{"compound": "Al2ZnAgY", "space_group": "I4mm", "method": "HSE", "C33 [GPa]": 112.2, "C44 [GPa]": 50.56, "Hill-averaged Poisson ratio": 0.308, "v_L (polycrystal) [km s⁻¹]": 4.981, "transverse wave speed c_T in a polycrystalline solid [km s⁻¹]": 2.622, "θ_D from the mean sound velocity [K]": 325.4}
{"compound": "BaCrNiAs2", "space_group": "I-4m2", "system": "at 16 GPa", "method": "vdW-DF-cx", "total magnetic moment per atom [Bohr magnetons per atom]": 0.36}
{"compound": "L12 Pd3Ti", "method": "HISS", "atomic volume [A^3/atom]": 14.6, "observed": "volume = 13.94 Å³/atom (diffraction)"}
{"compound": "Po3TeSe8", "space_group": "C2", "method": "HSE06+D3(BJ)", "atomic volume [A^3/atom]": 27.0}